crystal & symmetry & functional & remark & result & measured \\
\hline
MoFe2 Laves phase & P63/mmc & r²SCAN & - & largest atomic moment 2.72 μB; magnetisation 1.60 T; size of the spin polarisation at Fermi level 0.0 %; lead of parallel spins over the best other order 23 meV per magnetic atom & - \\
NaLaFeO4 & P4/nmm & r²SCAN+U+rVV10 & the magnetic order is undecided & largest atomic moment 3.22 μB; magnetisation 0.52 T; size of the spin polarisation at Fermi level 100 %; lead of parallel spins over the best other order 2 meV per magnetic atom & - \\
Rb2VO(P2O7) & Pnma, #62 & r²SCAN+U & the magnetic order is undecided & largest atomic moment 0.71 μB; magnetisation 0.05 T & - \\
NbMn2Ge2 & I4/mmm, #139 & r²SCAN & - & largest atomic moment 2.80 μB; magnetisation 0.84 T; size of the spin polarisation at Fermi level 37 %; lead of parallel spins over the best other order 8 meV per magnetic atom & - \\
ScCrO3 & Pnma, #62 & r²SCAN+U & - & largest atomic moment 2.36 μB; magnetisation 0.00 T; lead of parallel spins over the best other order -14 meV per magnetic atom & ordered moment = 2.7 μB (for Cr, 1.5 K, neutron powder diffraction) \\
Rb2FeO3 & Cmcm, #63 & r²SCAN+U & the magnetic order is undecided & largest atomic moment 3.14 μB; magnetisation 0.39 T; lead of parallel spins over the best other order 0.0 meV per magnetic atom & - \\
Li2MnF5 & P-1, #2 & r²SCAN+rVV10 & - & largest atomic moment 3.20 μB; magnetisation 0.58 T; lead of parallel spins over the best other order 0.0 meV per magnetic atom & - \\
FeSbS3 & Pm, #6 & r²SCAN+rVV10 & - & largest atomic moment 3.35 μB; magnetisation 0.00 T; lead of parallel spins over the best other order -449 meV per magnetic atom & - \\
Tl2FeAlO4 & I-4, #82 & r²SCAN+rVV10 & - & largest atomic moment 3.68 μB; magnetisation 0.00 T; lead of parallel spins over the best other order -6 meV per magnetic atom & - \\
α-Gd2S3 & - & r²SCAN & - & largest atomic moment 6.99 μB; magnetisation 0.00 T; lead of parallel spins over the best other order -2 meV per magnetic atom & - \\
Mn3Fe3GeAs2 & P-62m & r²SCAN & - & largest atomic moment 3.78 μB; magnetisation 0.00 T; size of the spin polarisation at Fermi level 0.0 %; lead of parallel spins over the best other order -16 meV per magnetic atom & - \\
TlEuI3 & Cmcm, #63 & r²SCAN+rVV10 & the magnetic order is undecided & largest atomic moment 6.92 μB; magnetisation 0.40 T; lead of parallel spins over the best other order 0.0 meV per magnetic atom & - \\
KGdSnTe4 & P21, #4 & r²SCAN+rVV10 & the magnetic order is undecided & largest atomic moment 7.05 μB; magnetisation 0.00 T; lead of parallel spins over the best other order 0.0 meV per magnetic atom & - \\
Na2MnI4 & I-42m, #121 & r²SCAN & - & largest atomic moment 4.45 μB; magnetisation 0.18 T; lead of parallel spins over the best other order 0.0 meV per magnetic atom & - \\
K2CuO3 & Cmc21, #36 & r²SCAN & - & largest atomic moment 1.05 μB; magnetisation 0.32 T & - \\
Sr2MnO3Cl & P4/nmm, #129 & r²SCAN & the magnetic order is undecided & largest atomic moment 3.26 μB; magnetisation 0.42 T; size of the spin polarisation at Fermi level 100 %; lead of parallel spins over the best other order 0.0 meV per magnetic atom & - \\
EuCuTeF & P4/nmm, #129 & r²SCAN & - & largest atomic moment 6.76 μB; magnetisation 1.01 T; lead of parallel spins over the best other order 0.0 meV per magnetic atom & - \\
CsMoI4 & C2/m, #12 & r²SCAN+rVV10 & - & largest atomic moment 2.20 μB; magnetisation 0.00 T; lead of parallel spins over the best other order -157 meV per magnetic atom & - \\
CaFe2Se4 & P4/nbm & r²SCAN & - & largest atomic moment 3.41 μB; magnetisation 0.00 T; lead of parallel spins over the best other order -543 meV per magnetic atom & - \\
VOF & Pca21, #29 & r²SCAN & - & largest atomic moment 1.54 μB; magnetisation 0.72 T; lead of parallel spins over the best other order 4 meV per magnetic atom & - \\
Ba2TaMoO6 & P63/mmc, #194 & r²SCAN & - & largest atomic moment 1.22 μB; magnetisation 0.00 T; lead of parallel spins over the best other order -89 meV per magnetic atom & - \\
LiCoN & Pnma, #62 & r²SCAN & - & largest atomic moment 1.39 μB; magnetisation 0.00 T; lead of parallel spins over the best other order -55 meV per magnetic atom & - \\
MnTiI4 & R-3m, #166 & r²SCAN+U+rVV10 & - & largest atomic moment 4.62 μB; magnetisation 0.00 T; lead of parallel spins over the best other order -5 meV per magnetic atom & - \\
CaMo2O4 & Fd-3m, #227 & r²SCAN+U & - & largest atomic moment 1.77 μB; magnetisation 0.00 T; lead of parallel spins over the best other order -81 meV per magnetic atom & - \\
Ba4Mn2Ti3As2O9 & I4mm, #107 & r²SCAN+rVV10 & - & largest atomic moment 3.74 μB; magnetisation 0.00 T; size of the spin polarisation at Fermi level 0.0 %; lead of parallel spins over the best other order -485 meV per magnetic atom & - \\
K2NiFeCl6 & P21/c, #14 & r²SCAN+U+rVV10 & - & largest atomic moment 3.56 μB; magnetisation 0.00 T; lead of parallel spins over the best other order -80 meV per magnetic atom & - \\
orthorhombic LaVO3 & - & PBE & - & largest atomic moment 1.28 μB; magnetisation 0.00 T; size of the spin polarisation at Fermi level 0.0 %; lead of parallel spins over the best other order -33 meV per magnetic atom & ordered moment = 1.3 μB (for V, roughly, by neutron scattering) \\
LiMn2AsO6 & R3, #146 & r²SCAN+U & - & largest atomic moment 4.03 μB; magnetisation 0.99 T; lead of parallel spins over the best other order 7 meV per magnetic atom & - \\
Ni2VSe4 & C2/m, #12 & r²SCAN+rVV10 & - & largest atomic moment 1.58 μB; magnetisation 0.00 T; size of the spin polarisation at Fermi level 0.0 % & - \\
Ag5Fe3In2S10 & Pm, #6 & r²SCAN & - & largest atomic moment 3.46 μB; magnetisation 0.00 T; lead of parallel spins over the best other order -383 meV per magnetic atom & - \\
Cs2CrSnCl6 & I4/mmm & r²SCAN+U+rVV10 & - & largest atomic moment 3.46 μB; magnetisation 0.00 T; lead of parallel spins over the best other order -1 meV per magnetic atom & - \\
KCuMnTe2 & I-4m2, #119 & r²SCAN & - & largest atomic moment 4.18 μB; magnetisation 0.00 T; lead of parallel spins over the best other order -120 meV per magnetic atom & - \\